DFT results

CaMn2Te3 (P-3m1) was studied in PET-OMat-S (machine-learned potential) (remark: not the ground state), where its cell volume per atom equals 27.3 Å3/atom.

the zinc tin oxide ZnSnO3 (R32) ((0001) plane strained biaxially by +2%, remaining dimensions unchanged) was studied in HSE06@PBE, where its calculated min. direct gap equals 2.847 eV. As measured, unstrained ZnSnO3 (R-3) has an optical gap of 3.7 eV (at an unstated temperature, by optical absorption).

Within DFT (PBEsol), SnSiC2 (P3m1) (under uniaxial strain of -3% in the [1-100] direction) is found to have a directionally averaged hole effective mass (harmonic mean) of 0.468 m_0, a strain energy of 11.28 meV per atom and a σ_uniaxial (tensile > 0) of -9.212 GPa.

Within PET-OMat-S+D3(BJ) (machine-learned potential), zinc-blende HfC (F-43m) is found to have a cell volume per atom of 15.6 Å3/atom.

Within DFT-LDA, Mn2SeTe (C222) is found to have a magnetic moment per atom of 0.00 μB per atom.

Within DFT (PBEsol), Ba2MnCdO4 (P4/mmm) (+2.4% biaxial strain in the (001) plane) (remark: doubtful) is found to have a strain energy of 10.80 meV per atom.

the rubidium palladium fluoride Rb2PdF6 (Fm-3m) (ε_biax = -1% in the (001) plane) was studied in DFT (PBEsol) (remark: without LO-TO splitting), where its maximum zone-center phonon frequency (no LO-TO splitting) equals 592 cm-1.

Within DFT-LDA, a sheet of CrCoSeTe is found to have a magnetic moment per atom of 0.36 μB per atom.

Within PET-OMAD-S (machine-learned potential), the indium gallium nitride In3Ga2N5 (R3m) is found to have an arithmetic mean of the Voigt and Reuss shear moduli of 62.60 GPa, a Hill Young's modulus EH of 164.1 GPa, a second-order elastic constant C11 of 237.5 GPa, a second-order elastic constant C12 of 97.53 GPa, a second-order elastic constant C13 of 85.80 GPa and a second-order elastic constant C33 of 289.3 GPa.

TiPdNi2Si4 (Pm) (+3.6% shear strain between [001] and [010]) was studied in DFT (PBE), where its density of states within about 0.2 eV of the Fermi energy equals 0.568 states/eV per atom.

zinc-blende HgSe ((111) plane strained biaxially by +2.4%, remaining dimensions unchanged) was studied in DFT (PBEsol), where its strain energy equals 10.69 meV per atom and its mean in-plane stress σ∥ (positive = tensile) equals 2.540 GPa.

A two-dimensional (2D) nanosheet of manganese bromide MnBr2 (+1.5% equibiaxial in-plane strain) was studied in DFT (PBE), where its mean nearest-neighbour (NN) spacing equals 2.718 angstrom, its geometric thickness (center to center of the outermost atoms) equals 2.968 angstrom, its shortest Br–neighbor distance in the first coordination shell equals 2.718 angstrom and its longest center-to-vertex distance in the Br coordination polyhedron equals 2.718 angstrom.

Within HSE06@PBE, the indium aluminum arsenide In2AlAs3 (Cc) (ε_biax = +2% in the (010) plane) is found to have a calculated min. direct gap of 0.717 eV.

LiBiHf2O6 (C2/m) (+1.6% biaxial strain in the (001) plane) was studied in DFT (PBE), where its strain energy equals 3.056 meV per atom and its mean in-plane stress σ∥ (positive = tensile) equals 2.141 GPa.

Ca2Zn3Si (R-3m) (on the lattice of Ca2Hg3Si) was studied in revPBE, where its calculated E_gap equals 0.00 eV.

the lead zirconium oxide PbZrO3 (P4mm) (ε_biax = -1.5% in the (001) plane) was studied in PET-MAD-S 1.6 (machine-learned potential), where its cell volume per atom equals 14.4 Å3/atom. When unstrained PbZrO3 (Pbam) is measured, the volume is 14.27 Å³/atom (100 K, diffraction).

W5Co (Cmmm) (at 7.5 GPa) was studied in DFT (PBEsol), where its magnetic moment per atom equals 0.25 μB per atom.

W3MoO12 (R-3) was studied in HSE06@PBE, where its calculated E_gap equals 1.98 eV.

nevskite (BiSe) (P-3m1) was studied in DFT-LDA, where its incompressibility equals 48 GPa.

AlBN2 (Amm2) (at 3 GPa) was studied in rev-vdW-DF2, where its directionally averaged hole effective mass (harmonic mean) equals 1.087 m_0.

the indium gallium phosphide InGa2P3 (P3m1) (ε_biax = -3.6% in the (11-20) plane) was studied in DFT (PBE) (remark: without LO-TO splitting), where its maximum zone-center phonon frequency (no LO-TO splitting) equals 385 cm-1.

Within DFT (PBE), a two-dimensional (2D) nanosheet of tantalum tin sulfide TaSnS4 (+2.4% equibiaxial in-plane strain) is found to have a density of states within about 0.2 eV of the Fermi energy of 0.406 states/eV per atom and a mean in-plane 2D stress (positive = tensile) of 1.616 N/m.

Ba2AlTaO6 (P4/mmm) (-1% biaxial strain in the (001) plane) was studied in DFT (r2SCAN), where its calculated min. direct gap equals 1.734 eV.

Within EAM (force field), WMoAl10 (P312) is found to have an incompressibility of 69 GPa.